At the DFT (PBE) level, TiMoN2 [#44] shows a bulk modulus B0 of 314 GPa.

According to SevenNet-l3i5 (machine-learned potential), W2IrPt [#25] has a bulk modulus B0 of 319 GPa.

According to DFT (PBEsol), β-SrSi2 [I41/amd] has a bulk modulus B0 of 59 GPa. Experimentally, SrSi2 (SrSi2 type, P4332) has a bulk modulus of 50.3 GPa.

At the PET-OMAD-S (machine-learned potential) level, ordered CsI0.75Br0.25 [#229] shows a bulk modulus B0 of 13 GPa.

According to r2SCAN meta-GGA, AgCuSn2 [#164] has a bulk modulus B0 of 75 GPa.

According to DFT (PBEsol), ordered Mg0.75Zn0.25O [#123] (-0.8% equibiaxial strain in (001)) has a bulk modulus B0 of 172 GPa.

According to MACE-MPA-0 (machine-learned potential), AgNiSn2 [P-3m1] has a bulk modulus B0 of 68 GPa.

At the EAM (force field) level, TaWMo2 [#10] shows a bulk modulus B0 of 261 GPa.

According to DFT (PBEsol), wurtzite AlN [P63mc] (at 2 GPa) has a bulk modulus B0 of 209 GPa. Experiment gives AlN (P63mc) at ambient pressure a bulk modulus of 200 GPa (polycrystal, ultrasonic).

At the DFT (PBEsol) level, LiZnGe [#186] shows a bulk modulus B0 of 58 GPa.

At the DFT (PBEsol) level, ordered Cs0.25Rb0.75H [#221] shows a bulk modulus B0 of 12 GPa.

At the PET-OMat-S (machine-learned potential) level, Ta2Re3 [#166] shows a bulk modulus B0 of 280 GPa.

According to DFT (PBEsol), high-pressure rhombohedral KO3Cl has a bulk modulus B0 of 17 GPa.

According to PET-OMAD-S (machine-learned potential), γ-MgAgSb has a bulk modulus B0 of 62 GPa.

According to MACE-MPA-0 (machine-learned potential), VWCN [#156] has a bulk modulus B0 of 343 GPa.

At the PET-OMat-S (machine-learned potential) level, TaGa3 [I4/mmm] shows a bulk modulus B0 of 130 GPa.

According to DFT (PBEsol), K2Te [#225] has a bulk modulus B0 of 14 GPa.

At the PET-OMat-S (machine-learned potential) level, ZrRu3 [#221] shows a bulk modulus B0 of 211 GPa.

According to DFT (PBEsol), NiCuAl2 [#123] has a bulk modulus B0 of 154 GPa.

At the DFT (PBEsol) level, InBN2 [P-4m2] shows a bulk modulus B0 of 219 GPa.

According to PET-OMat-S (machine-learned potential), LiNi2Ge [#225] (in the unit cell of LiNi2Sn) has a bulk modulus B0 of 54 GPa.

At the r2SCAN meta-GGA level, TaTiMoP3 [#156] shows a bulk modulus B0 of 187 GPa.

According to DFT (PBEsol), HfZrN2 [P4/mmm] has a bulk modulus B0 of 277 GPa.

At the DFT (PBEsol) level, NbMoN2 [#194] shows a bulk modulus B0 of 358 GPa.